[HSE06] indium gallium aluminum arsenide InGa2AlAs4 (Pm), neutral Vac_{As} defect (next to 3 Ga and 1 In), 32-atom cell (remark: doubtful): computed widest band gap in the vicinity of the Fermi level = 0.790 eV, total magnetic moment per cell = 1 μB
[HSE06@PBE] zinc sulfide ZnS (I-4m2), neutral Vac_{S} defect, under -1% of biaxial strain in the (001) plane, 32-atom cell: computed widest band gap in the vicinity of the Fermi level = 2.998 eV, computed E_LUMO − E_HOMO = 2.998 eV [experimental value: undoped ZnS (phase not stated): band gap 3.6 eV (bulk)]
[HSE06] Li5AgCl6 (P-3m1), Se substituting for Cl (site 2 of 3), 1 in 24: computed widest band gap in the vicinity of the Fermi level = 3.661 eV, computed E_LUMO − E_HOMO = 0.000 eV, total magnetic moment per cell = 1 μB, maximum local spin moment = 0.503 μB
[HSE06@PBE] AgAuF4 (I4/mcm) (remark: doubtful): computed widest band gap in the vicinity of the Fermi level = 2.764 eV
[LDA] W3MoSe5Te3 (P3m1): computed widest band gap in the vicinity of the Fermi level = 0.219 eV, computed E_LUMO − E_HOMO = 0.219 eV
[PBE] cubic La2O3 (Ia-3): computed widest band gap in the vicinity of the Fermi level = 3.545 eV, computed E_LUMO − E_HOMO = 3.545 eV [experimental value: La2O3 (C-form, Ia-3): optical gap 5.6 eV (film, onset of strong absorption, UV absorption edge)]
[PBEsol] chalcopyrite CaGeN2, Ga_{Ge} defect, 1 in 8: computed widest band gap in the vicinity of the Fermi level = 2.715 eV, computed E_LUMO − E_HOMO = 0.000 eV
[PBE+D3] indium gallium selenide InGa3Se4 (P3m1), Zn_{In} defect, 1 in 4: computed widest band gap in the vicinity of the Fermi level = 0.352 eV, computed E_LUMO − E_HOMO = 0.000 eV
[r2SCAN] MgZn7O8 (P3m1), neutral O vacancy (site 7 of 8), 48-atom cell: computed widest band gap in the vicinity of the Fermi level = 1.506 eV, computed E_LUMO − E_HOMO = 1.506 eV
[PBEsol] cadmium mercury sulfide Cd4HgS5 (Cm), neutral Vac_{S} defect (site 4 of 5), 30-atom cell: computed widest band gap in the vicinity of the Fermi level = 1.235 eV, computed E_LUMO − E_HOMO = 1.235 eV
[HSE06] α-Si3N4 (P31c): computed widest band gap in the vicinity of the Fermi level = 6.106 eV, computed E_LUMO − E_HOMO = 6.106 eV [experimental value: optical gap 5.6 eV (powder, diffuse reflectance edge)]
[PBE] magnesium zinc selenide MgZnSe2 (P3m1), Ga_{Mg} defect, 25% Ga: computed widest band gap in the vicinity of the Fermi level = 1.028 eV, computed E_LUMO − E_HOMO = 0.000 eV
[PBE0] hafnium zirconium titanium oxide HfZr2TiO8 (Cmmm), neutral Vac_{O} defect (next to 1 Ti and 2 Zr), 24-atom cell: computed widest band gap in the vicinity of the Fermi level = 3.403 eV, computed E_LUMO − E_HOMO = 1.160 eV
[PBEsol] RbNa2BO3 (Pmmn), Ge_{B} defect, 1 in 4: computed widest band gap in the vicinity of the Fermi level = 1.801 eV, computed E_LUMO − E_HOMO = 0.603 eV
[HSE06@PBE] zinc-blende GaAs (F-43m), B substituting for Ga, 1 in 16: computed widest band gap in the vicinity of the Fermi level = 1.309 eV, computed E_LUMO − E_HOMO = 1.309 eV [experimental value: undoped GaAs (zincblende, F-43m): band gap 1.42 eV (297 K, earlier measurement quoted from literature)]
[WC] Sb2Se2Te, free-standing 2D crystal, under -1.5% of biaxial strain in its plane: computed widest band gap in the vicinity of the Fermi level = 0.849 eV, computed E_LUMO − E_HOMO = 0.849 eV
[PBE] nickel oxide NiO (R-3m), P_{O} defect, 1 in 14: computed widest band gap in the vicinity of the Fermi level = 0.350 eV, computed E_LUMO − E_HOMO = 0.000 eV [experimental value: undoped NiO (R-3m): band gap 4.0 eV (powder, O K-edge x-ray emission and absorption)]
[HSE06] BC8 C, Al_{C} defect, 1 in 32: computed widest band gap in the vicinity of the Fermi level = 1.881 eV, computed E_LUMO − E_HOMO = 0.761 eV, total magnetic moment per cell = 1 μB, maximum local spin moment = 0.260 μB [experimental value: undoped C (diamond, Fd-3m): band gap 5.6 eV (0 K)]
[rSCAN] magnesium zinc oxide MgZn4O5 (R3m), Ga_{Zn} defect (site 4 of 4), 1 in 12 (remark: doubtful): computed widest band gap in the vicinity of the Fermi level = 1.010 eV [experimental value: Mg0.2Zn0.8O (wurtzite, P63mc): band gap 3.58 eV (film, 300 K, UV-Vis transmittance and reflectance)]
[B3LYP] GeC (R3m), neutral Vac_{Ge} defect (site 4 of 5), 30-atom cell (remark: doubtful): computed widest band gap in the vicinity of the Fermi level = 1.106 eV, total magnetic moment per cell = 2 μB
[PBE+D3(BJ)] InGaSSe (P3m1), neutral Se_{S} defect (site 4 of 4), 48-atom cell: computed widest band gap in the vicinity of the Fermi level = 0.565 eV, computed E_LUMO − E_HOMO = 0.565 eV
[GFN1-xTB (tight binding)] MoSSe, free-standing 2D crystal: computed widest band gap in the vicinity of the Fermi level = 1.233 eV, computed E_LUMO − E_HOMO = 1.233 eV
[PBE] cadmium mercury telluride Cd4HgTe5 (Cm), Sb_{Cd} defect (site 4 of 4), 1 in 12 (remark: doubtful: the moment doesn't fit the electron count, so bands are partly filled on this k-mesh): computed widest band gap in the vicinity of the Fermi level = 0.228 eV, computed E_LUMO − E_HOMO = 0.000 eV [experimental value: undoped Cd4HgTe5 (alloy, F-43m): band gap 1.05 eV (300 K, optical transmission)]
[PBE] Ti3SiO8 (P-4m2), N_{O} defect (next to 2 Ti), 1 in 16: computed widest band gap in the vicinity of the Fermi level = 2.019 eV, computed E_LUMO − E_HOMO = 0.387 eV
[PBE] HfSnGe2O8 (I-4), Ga_{Ge} defect (site 1 of 2), 1 in 8: computed widest band gap in the vicinity of the Fermi level = 2.123 eV, computed E_LUMO − E_HOMO = 0.000 eV
[r2SCAN] lead tin sulfide Pb3Sn2S5 (C2/m): computed widest band gap in the vicinity of the Fermi level = 0.262 eV, computed E_LUMO − E_HOMO = 0.262 eV
[r2SCAN] Li2ClBr (R-3m), neutral Br-on-Cl antisite, 28-atom cell: computed widest band gap in the vicinity of the Fermi level = 5.913 eV, computed E_LUMO − E_HOMO = 5.913 eV
[revPBE+D3] gallium aluminum nitride GaAlN2 (P3m1): computed widest band gap in the vicinity of the Fermi level = 3.155 eV, computed E_LUMO − E_HOMO = 3.155 eV
[HSE06@PBE] Ga2TeSe (P-6m2), neutral Vac_{Te} defect, 32-atom cell: computed widest band gap in the vicinity of the Fermi level = 0.492 eV, computed E_LUMO − E_HOMO = 0.492 eV [experimental value: GaTe0.5Se0.5 (alloy, monoclinic, C2/m): band gap 1.8 eV (nanostructure, photoluminescence)]
[HSE03] Ge5Si7 (P3m1): computed widest band gap in the vicinity of the Fermi level = 0.823 eV, computed E_LUMO − E_HOMO = 0.823 eV
[HSE06] Ge6S3Se2Te (P3m1), neutral Te_{Se} defect (site 1 of 2), 36-atom cell: computed widest band gap in the vicinity of the Fermi level = 0.392 eV, computed E_LUMO − E_HOMO = 0.392 eV
[HSE06@PBE] Hf3ZrS6Se2 (Cm): computed widest band gap in the vicinity of the Fermi level = 1.277 eV, computed E_LUMO − E_HOMO = 1.277 eV